| crystal | symmetry | experimental value | theory | volume [Å³/atom] |
|---|---|---|---|---|
| tetragonal CaPuF5 | P4/mmm | - | r²SCAN | 12 |
| tetragonal tungsten(VI) oxide | P4/ncc | volume = 13.74 Å³/atom (diffraction) | GGA-PBE | 14 |